Calculated properties

- triclinic Na4CoO4 [P-1], V_Na[0] center (site 1 of 4), pure-element reservoirs, 36-atom supercell: DFT-PBEsol (remark: not the ground state) formation energy 2.7 eV
- trirutile MgTa2O6, S_O center (site 2 of 2), 1 out of 24: DFT-HSE06 calculated widest gap near the Fermi level 3.151 eV, calculated gap between filled and empty levels 3.151 eV [experimental value: MgTa2O6 (P42/mnm): optical gap = 4.28 eV (at an unstated temperature, from the absorption edge in transmission, on a single crystal)]
- orthorhombic Ca2BN2F [Pnma], Si_B center, 1 out of 8: DFT-PBEsol (remark: doubtful) calculated widest gap near the Fermi level 0.906 eV
- Sc7Cl12 [R-3], Al substituting for Sc (6-fold site), 1 in 14: DFT-r2SCAN lattice constant a 12.97 Å, lattice constant c 8.781 Å, mean distance from the doped site to its 6 nearest neighbours 2.333 Å, change in volume per atom 0.788 %